Sr4CaS5 in I4/mmm | MS2 | formation energy per atom: -2.3 eV/atom
Ga2Al2N3P in R3m | hybrid DFT (HSE06) (remark: doubtful: it includes the strain energy of another functional's geometry) | formation energy per atom: -0.7 eV/atom
Ir2GeB2 in I4/mmm | DFT (r2SCAN) | cell volume per atom: 12 Å³/atom
Cr2B in I4/mcm | r2SCAN+rVV10 | cell volume per atom: 9 Å³/atom; vs observed: volume 9.67 Å³/atom (diffraction)